1. HoTl in Pm-3m: GGA-PBE mean atomic volume 27 Å^3/atom; vs experimental value: volume = 25.74 Å³/atom (diffraction)
2. Ti₃ZnC₂ MAX phase: r2SCAN meta-GGA mean atomic volume 13 Å^3/atom
3. RbOs₂O₆ beta-pyrochlore: GGA-PBE mean atomic volume 15 Å^3/atom; vs experimental value: volume = 14.37 Å³/atom (300 K, diffraction)
4. Be₁₁CAs₆ in R3: r²SCAN+rVV10 mean atomic volume 13 Å^3/atom